First-principles data

According to r2SCAN, Sr<sub>4</sub>Au<sub>4</sub>AsP<sub>3</sub> (#44) (remark: doubtful: it includes the strain energy of another functional's geometry) has a ΔE<sub>f</sub> of -0.95 eV per atom. At the PBEsol level, Bi2In2PdAg (F222) (remark: without LO-TO splitting) shows an ω<sub>max</sub>(Γ) of 158 cm^-1. In experiments on Y3TaO7 (C2221), the volume is 13.17 Å³/atom (diffraction). At the r²SCAN+rVV10 level, weberite-type Y<sub>3</sub>TaO<sub>7</sub> (#20) shows a mean atomic volume of 13.2 Å³/atom. At the PBEsol level, HfNiAs (P63/mmc) shows a B<sub>0</sub> of 172 GPa. At the HSE06 level, MgLaNi<sub>2</sub>Bi<sub>2</sub> (#164) shows a mean atomic volume of 21.3 Å³/atom. At the mBEEF level, Cs<sub>2</sub>BaCl<sub>2</sub>Br<sub>2</sub> (#139) shows a ΔE<sub>f</sub> of -2.42 eV per atom. At the PBEsol level, Hf<sub>3</sub>TaNb<sub>2</sub>Au<sub>2</sub> (#107) shows a B<sub>0</sub> of 161 GPa. According to HSE06, Ga<sub>2</sub>Al<sub>2</sub>N<sub>3</sub>P (#8) has a ΔE<sub>f</sub> of -0.63 eV per atom. At the r2SCAN level, Sn<sub>2</sub>Pb<sub>3</sub>Si<sub>3</sub> (#35) shows a DOS within ~0.2 eV of E<sub>F</sub> of 0.107 states/eV per atom, a G<sub>VRH</sub> of 23.68 GPa, a modulus of elasticity (Hill average) of 60.74 GPa, a Poisson's ratio from the Hill-averaged bulk and shear moduli of 0.283, a longitudinal sound speed in the polycrystalline material of 3.514 km/s and a transverse wave speed c<sub>T</sub> in a polycrystalline solid of 1.935 km/s. According to MACE-MPA-0 (machine-learned potential), Na2CdPbO4 (I-42m) has a ΔE<sub>f</sub> of -1.31 eV per atom. According to PBEsol, SnPb<sub>3</sub>STe<sub>2</sub>Se (#6) (remark: doubtful: the gap is so narrow that the bands may be inverted) has a direction-averaged hole mass m<sub>h</sub> (harmonic mean) of 0.149 m_0. At the BEEF-vdW level, In<sub>2</sub>Ga<sub>3</sub>P<sub>4</sub>Sb (#160) shows a ΔE<sub>f</sub> of -0.24 eV per atom. According to PBEsol+D3+SOC, InAlPSb (#160) has a DOS within ~0.2 eV of E<sub>F</sub> of 0.068 states/eV per atom. According to r²SCAN+SOC, ZrVC (C2/m) (on the lattice of ZrTiC) has a DOS within ~0.2 eV of E<sub>F</sub> of 0.818 states/eV per atom. According to HSE06, Cs2Cu2Cl2IBr (Amm2) has a lattice constant a of 7.581 angstrom, a b of 4.444 angstrom, a c-axis length of 15.74 angstrom, a density of 4.199 g cm⁻³, an average nearest-neighbor distance of 2.721 angstrom and a shortest Cs nearest-neighbour distance of 3.466 angstrom. At the Stillinger-Weber (force field) level, Hg<sub>4</sub>Zn<sub>4</sub>Se<sub>7</sub>S (#1) shows a G<sub>VRH</sub> of 23.49 GPa, a modulus of elasticity (Hill average) of 62.41 GPa, a maximum zone-centre phonon frequency ω<sub>max</sub> of the modelled cell of 418.0 cm^-1, an alloy formation enthalpy from the Pna21 parent compounds HgZnS<sub>2</sub> and HgZnSe<sub>2</sub> of 1.200 meV per atom, a Poisson's ratio from the Hill-averaged bulk and shear moduli of 0.329 and a longitudinal sound speed in the polycrystalline material of 3.663 km/s. According to PBEsol, Co6Zn3Si2Ge (Cmmm) (+2% biaxial strain in the (001) plane, other dimensions held) has a DOS within ~0.4 eV of E<sub>F</sub> of 0.600 states/eV per atom, an energy difference ΔE with respect to the unstrained lattice of 11.59 meV per atom and an avg. in-plane stress (+ = tension) of 7.873 GPa. At the r2SCAN level, LaScC (Pmmn) shows a lattice constant a of 3.562 angstrom, a b of 4.623 angstrom, a c-axis length of 8.504 angstrom, a density of 4.646 g cm⁻³ and an average nearest-neighbor distance of 2.395 angstrom. According to PBEsol, In<sub>5</sub>GaP<sub>5</sub>As (#25) (remark: without LO-TO splitting) has an ω<sub>max</sub>(Γ) of 336 cm^-1. At the HSE06 level, Be<sub>3</sub>ZnS<sub>3</sub>Te (#160) shows a density of 3.737 g cm⁻³, an average nearest-neighbor distance of 2.202 angstrom, a lattice constant a of 7.362 angstrom, a c-axis length of 8.979 angstrom and a mean Be-site bond distance (CN = 4) of 2.217 angstrom. At the MS2 level, Ca<sub>2</sub>Ni<sub>3</sub> (#164) (remark: doubtful: it includes the strain energy of another functional's geometry) shows a ΔE<sub>f</sub> of -0.02 eV per atom. At the PBEsol level, LaFeCoP<sub>2</sub> (#119) shows a DOS within ~0.2 eV of E<sub>F</sub> of 0.505 states/eV per atom, a G<sub>VRH</sub> of 83.79 GPa, a modulus of elasticity (Hill average) of 209.3 GPa, an elastic stiffness constant C<sub>11</sub> of 289.7 GPa, an elastic stiffness constant C<sub>12</sub> of 89.46 GPa and an elastic stiffness constant C<sub>13</sub> of 96.71 GPa. At the PBEsol level, Nb<sub>3</sub>Ta (#225) (remark: doubtful: two programs disagree under PBEsol) shows an electron-phonon interaction constant lambda of 1.187. At the MACE-MPA-0 (machine-learned potential) level, Ca<sub>2</sub>HgPb (#225) shows a ΔE<sub>f</sub> of -0.60 eV per atom.